Simulation summary

Fe2Ba3O6 (P21/c) by r2SCAN+U → heat of formation -2.39 eV per atom
rock-salt YN (Fm-3m) by HSEsol → heat of formation -1.94 eV per atom [observed: formation enthalpy = -301 kJ/mol (298 K)]
Pd2Te (Pnma) by DFT (r2SCAN) → heat of formation -0.32 eV per atom
spinel sodium tungstate by hybrid DFT (HSE06) → heat of formation -2.16 eV per atom [observed: formation enthalpy = -2.283 eV/atom (298 K, Kubaschewski's thermochemical tables)]
PdSn4 (Ccce) by r2SCAN+rVV10 → heat of formation -0.19 eV per atom [observed: formation enthalpy = -135 kJ/mol]
BiInO4 (Cmmm) by hybrid DFT (HSE06) → heat of formation -1.09 eV per atom
Mo2WTi3B4 (Amm2) by DFT (r2SCAN) → heat of formation -0.70 eV per atom
MoSi2-type Pd2Hf by DFT (r2SCAN) → heat of formation -0.83 eV per atom